Simulation summary

| Formula | Symmetry | System | Functional | Result | observed |
|---|---|---|---|---|---|
| monoclinic YCO | C2/m | - | DD-RSH-CAM | computed smallest direct gap 5.153 eV | - |
| tetragonal MgSO4 | I-4 | +0.5% uniaxial deformation along [001] | HSE06 | computed smallest direct gap 7.427 eV; energy relative to the unstrained cell -0.020 meV/atom; uniaxial stress, positive in tension 0.136 GPa | - |
| monoclinic WSeTe | Pm | - | HSE06+D3(BJ) | computed smallest direct gap 1.623 eV | - |
| triclinic mercury indium aluminum iodide Hg2InAlI4 | P1 | - | HSE06 | computed smallest direct gap 2.111 eV | - |
| Ba2CaPbSe4 | P2/m | on the lattice of Ba2CaPbTe4 | PBEsol | computed smallest direct gap 2.104 eV | - |
| tetragonal GaAl2BN4 | I-4 | at a pressure of 8 GPa | r2SCAN+D3(BJ) | computed smallest direct gap 3.699 eV | - |
| NaNCO | R3m | - | LAK | computed smallest direct gap 4.958 eV | - |
| tetragonal rubidium magnesium arsenide RbMgAs | P4/nmm | fixed RbMgP cell | BLYP | computed smallest direct gap 1.060 eV | - |
| ε-Bi2O3 | - | +1.5% isotropic strain within the (100) plane | DD-r2SCANH | computed smallest direct gap 3.970 eV | unstrained Bi2O3 (β, tetragonal, P-421c): band gap 2.58 eV |
| hexagonal BaHOCl | P63mc | fixed BaHOBr cell | HISS+SOC | computed smallest direct gap 6.885 eV | - |
| tetragonal beryllium carbide BeC2 | P42/mnm | - | evGW0@r2SCAN | computed smallest direct gap 3.619 eV | - |
| tetradymite (Bi2Te2S) | - | -3% uniaxial deformation along [11-20] | DD-r2SCANH+SOC | computed smallest direct gap 0.197 eV | unstrained Bi2Te2S (R-3m): band gap 0.22 eV (polycrystal, from the Seebeck coefficient against temperature) |
| trigonal indium aluminum antimonide In5AlSb6 | P3m1 | - | r2SCAN+rVV10 | computed smallest direct gap 0.359 eV | - |
| monoclinic K4InI3Br2 | C2/m | +3% uniaxial deformation along [010] | HSE06 | computed smallest direct gap 3.462 eV | - |
| orthorhombic scandium indium aluminum nitride ScIn2AlN4 | Cmmm | -2% uniaxial deformation along [001] | DD-RSH-CAM | computed smallest direct gap 2.283 eV | - |
| PbCl4 | C2/c | - | LDA+SOC | computed smallest direct gap 1.421 eV | - |
| cubic barium strontium oxide BaSr3O4 | Pm-3m | +2% isotropic strain within the (001) plane | HISS | computed smallest direct gap 4.409 eV; energy relative to the unstrained cell 7.937 meV/atom; mean in-plane stress, positive in tension 3.349 GPa | - |
| tetragonal magnesium aluminum selenide MgAl2Se4 | I422 | - | rVV10 | computed smallest direct gap 0.735 eV | - |
| orthorhombic Al2B3P5 | Imm2 | - | HSE06 | computed smallest direct gap 0.908 eV | - |
| rhombohedral ZnIn4As4S | R3m | fixed ZnIn4P4S cell | HSE06 | computed smallest direct gap 0.827 eV | - |
| AlNbO4 | P2/c | - | ωB97X | computed smallest direct gap 10.02 eV | - |
| NaBaLaWO6 | F-43m | - | DD-PBE0 | computed smallest direct gap 4.371 eV | - |
| NaScAg2Cl6 | R3 | +1.5% biaxial strain in the (0001) plane | DD-RSH-CAM | computed smallest direct gap 6.312 eV | - |
| Mg2GeO4 | Imma | at 16 GPa | SCAN0 | computed smallest direct gap 6.409 eV | Mg2GeO4 (spinel, Fd-3m): optical gap 5.1 eV (film, spectroscopic ellipsometry) |